Simulation summary

ordered Ba<sub>3</sub>Sn<sub>0.5</sub>Si<sub>0.5</sub>O<sub>5</sub> [I-42m, No. 121]
functional: HSE06@PBE
calculated minimum direct band gap: 3.471 eV

Rh (elemental rhodium) [P6<sub>3</sub>/mmc, No. 194]
functional: GGA-PBE
V/N: 14.0 A^3/atom
experimental value: Rh (Fm-3m): volume = 13.75 Å³/atom (diffraction)

ScNi6C2Te2 [Pm]
functional: GGA-PBEsol
near-Fermi-level density of states (DOS, window half-width ≈ 0.4 eV): 0.559 states/eV per atom

ordered SrHf<sub>0.5</sub>Ti<sub>0.5</sub>O<sub>3</sub> [I4/m, No. 87]
functional: GGA-PBEsol
D<sub>calc</sub>: 6.549 g/cm³
mean nearest-neighbour (NN) spacing: 2.095 angstrom
cell length a: 5.599 angstrom
cell parameter along the c axis: 8.050 angstrom
mean distance between the hafnium site and the 6 closest atoms: 2.064 angstrom

Pb2SeTe [P3m1]
functional: PBE0
calculated minimum direct band gap: 1.807 eV
experimental value: PbSe0.5Te0.5 (alloy, Fm-3m): band gap = 0.3 eV (300 K, optical gap)

Ag1 Cu1 O1 [Cmcm, No. 63]
functional: rSCAN
remark: doubtful: it includes the strain energy of another functional's geometry
formation enthalpy: -0.30 eV per atom

GeSiC [Imm2], -1% biaxial strain in the (001) plane
functional: PET-OMat-S (machine-learned potential)
strain energy E<sub>s</sub>: 1.754 meV per atom
mean in-plane normal stress in the tension-positive convention: -1.877 GPa

Ga2 In1 P2 Sb1 [P3m1, No. 156]
functional: PET-OMAD-S (machine-learned potential)
modulus of rigidity (Hill average): 29.31 GPa
isotropic Young's modulus in the Voigt–Reuss–Hill (VRH) scheme: 75.98 GPa
elastic stiffness coefficient c<sub>11</sub>: 105.3 GPa
elastic stiffness coefficient c<sub>12</sub>: 41.30 GPa
elastic stiffness coefficient c<sub>13</sub>: 35.86 GPa
elastic stiffness coefficient c<sub>33</sub>: 122.8 GPa

O4 V3 [Fd-3m, No. 227], (001) biaxial strain, ε = +1.2%
functional: MS2
remark: doubtful: the cell isn't fully relaxed
total magnetic moment per atom: 1.00 μB/atom

Zn2SSe [P3m1]
functional: GGA-PBEsol
average electron effective mass: 0.13 m0

GeSiO4 [C2], -4.5% uniaxial strain along [001]
functional: rigid-ion Morse (force field)
V/N: 16.6 A^3/atom

lanthanum zirconium oxide pyrochlore, -1% uniaxial strain parallel to [111]
functional: GGA-PBEsol
cell length a: 10.72 angstrom
D<sub>calc</sub>: 6.167 g/cm³
mean nearest-neighbour (NN) spacing: 2.153 angstrom
minimum distance from La to its nearest neighbors: 2.312 angstrom
first-shell La bond distance (max.): 2.618 angstrom
mean lateral strain ε<sub>lat</sub>: 0.273 %
experimental value: unstrained La2Zr2O7 (Fd-3m): a = 10.819 Å (powder XRD), density = 5940 kg/m³, or 5.94 g/cm³